When SrTa2O6 (Pnma) is measured, a = 11.013, b = 7.632, c = 5.621 Å (diffraction, on the paper's own axes).
Q: What does AM05 give for α-strontium metatantalate?
A: The cell length a is 11.058 angstrom, the unit-cell edge length b is 7.634 angstrom and the c lattice constant is 5.605 angstrom.

As measured, WO3 (P21/c) has a = 7.297, b = 7.528, c = 7.68 Å (monoclinic, powder, P21/n setting, XRD Rietveld refinement, on the paper's own axes).
Task: estimate the r2SCAN result for monoclinic tungsten trioxide [P2$_1$/c].
Answer: cell length a 7.341 angstrom, unit-cell edge length b 7.554 angstrom, c lattice constant 10.603 angstrom and β 133.12 deg

When Na2S (Fm-3m) is measured, a = 6.526 Å (antifluorite).
Q: What does BEEF-vdW give for cubic sodium sulfide?
A: The cell length a is 6.577 angstrom.

Measurements on Be3Al2Si6O18 (P6/mcc) find a = 9.23, c = 9.19 Å (beryl).
Q: What does optB86b-vdW give for beryl (Be$_3$Al$_2$Si$_6$O$_{18}$)?
A: The cell length a is 9.279 angstrom and the c lattice constant is 9.253 angstrom.

Experiment gives MgAg (Pm-3m) a = 3.305 Å (CsCl type (B2)).
Task: estimate the PBE0 result for B2 MgAg [Pm-3m].
Answer: cell length a 3.329 angstrom

As measured, K3SmGa3B12S12I (P6322) has a = 12.921, c = 9.318 Å (293 K, diffraction).
Q: What does r2SCANh give for K$_3$SmGa$_3$B$_{12}$S$_{12}$I [P6$_3$22]?
A: The cell length a is 12.917 angstrom and the c lattice constant is 9.313 angstrom.

In the lab, CeRhAs (Pnma) shows a = 7.535, b = 4.308, c = 7.365 Å (diffraction, on the paper's own axes).
Q: What does PBE give for CeRhAs [Pnma]?
A: The cell length a is 7.592 angstrom, the unit-cell edge length b is 4.397 angstrom and the c lattice constant is 7.289 angstrom.

As measured, Na3AlF6 (P21/c) has a = 5.414 Å (monoclinic alpha phase, 295 K, P21/n setting, diffraction, on the paper's own axes).
Task: estimate the LDA result for sodium hexafluoroaluminate (Na$_3$AlF$_6$) [P2$_1$/c].
Answer: cell length a 5.261 angstrom, unit-cell edge length b 5.497 angstrom, c lattice constant 9.180 angstrom and β 124.50 deg

As measured, Ti5Si3 (P63/mcm) has a = 7.448 Å (Mn5Si3 type).
Q: What does PBEsol give for D88 pentatitanium trisilicide?
A: The cell length a is 7.404 angstrom and the c lattice constant is 5.068 angstrom.

Q: What does revPBE give for inverse spinel magnesium ferrite [Imma]?
A: The cell length a is 5.971 angstrom, the unit-cell edge length b is 6.036 angstrom and the c lattice constant is 8.424 angstrom.

Experimentally, Ni2TaAl (Fm-3m) has a = 5.96 Å.
Q: What does PBEsol give for L21 Ni$_2$TaAl?
A: The cell length a is 5.919 angstrom.

In the lab, Ni2B (I4/mcm) shows a = 4.98, c = 4.24 Å (CuAl2 type (C16)).
Q: What does r2SCAN give for dinickel boride (Ni$_2$B) [I4/mcm]?
A: The cell length a is 4.924 angstrom and the c lattice constant is 4.221 angstrom.

Measurements on Ba5Ta4O15 (P-3m1) find a = 5.79, c = 11.802 Å (powder XRD).
Q: What does r2SCAN+D3 give for hexagonal perovskite Ba$_5$Ta$_4$O$_{15}$?
A: The cell length a is 5.783 angstrom and the c lattice constant is 11.798 angstrom.

As measured, SrSO4 (Pnma) has a = 8.377, b = 5.35, c = 6.873 Å (diffraction, on the paper's own axes).
Q: What does PBE+D3 give for celestine (SrSO4) [Pnma]?
A: The cell length a is 8.373 angstrom, the unit-cell edge length b is 5.385 angstrom and the c lattice constant is 6.904 angstrom.

In the lab, LuC2 (I4/mmm) shows a = 3.563, c = 5.964 Å (diffraction).
Task: estimate the BLYP result for CaC2-type lutetium dicarbide.
Answer: cell length a 3.645 angstrom and c lattice constant 6.082 angstrom

Experimentally, GaN (P63mc) has a = 3.189, c = 5.186 Å (wurtzite, single crystal, 5e+19 carriers per cm³, 298 K, platelets grown at high pressure, high free-electron concentration, X-ray diffraction).
Q: What does HSE06+D3 give for gallium nitride (GaN)?
A: The cell length a is 3.161 angstrom and the c lattice constant is 5.140 angstrom.

Experimentally, Fe2B2O5 (P-1) has a = 3.239, b = 6.168, c = 9.387 Å (single crystal, single-crystal X-ray diffraction, on the paper's own axes).
Q: What does LAK give for iron pyroborate (Fe$_2$B$_2$O$_5$) [P-1]?
A: The cell length a is 3.344 angstrom, the unit-cell edge length b is 6.116 angstrom, the c lattice constant is 9.354 angstrom, the unit-cell parameter α is 104.01 deg, the β is 91.00 deg and the γ is 91.68 deg.

In experiments on Mg2Sn (Fm-3m), a = 6.765 Å (antifluorite, 298 K).
Q: What does vdW-DF-cx give for antifluorite Mg2Sn [Fm-3m]?
A: The cell length a is 6.768 angstrom.

In experiments on In2O3 (Ia-3), a = 10.117 Å (bixbyite).
Q: What does optB86b-vdW give for bixbyite indium oxide?
A: The cell length a is 10.212 angstrom.

In the lab, BaLa2ZnO5 (I4/mcm) shows a = 6.91, c = 11.598 Å (diffraction).
Q: What does HSE06+D3 give for BaLa2ZnO5 [I4/mcm]?
A: The cell length a is 6.811 angstrom and the c lattice constant is 11.460 angstrom.

Task: estimate the r2SCAN0 result for Re4Si7 [Cm].
Answer: cell length a 23.020 angstrom, unit-cell edge length b 3.116 angstrom, c lattice constant 8.241 angstrom and β 92.85 deg

Experiment gives LiBa4Ga5Se12 (P-421c) a = 13.591, c = 6.515 Å (93 K, diffraction).
Q: What does PBE give for LiBa4Ga5Se12 [P-421c]?
A: The cell length a is 13.859 angstrom and the c lattice constant is 6.583 angstrom.

As measured, NdN (Fm-3m) has a = 5.141 Å.
Q: What does BEEF-vdW give for rock salt neodymium nitride?
A: The cell length a is 5.178 angstrom.

As measured, YInO3 (P63cm) has a = 6.273, c = 12.256 Å (powder X-ray diffraction).
Task: estimate the PBE+D3 result for YInO3 [P63cm].
Answer: cell length a 6.305 angstrom and c lattice constant 12.304 angstrom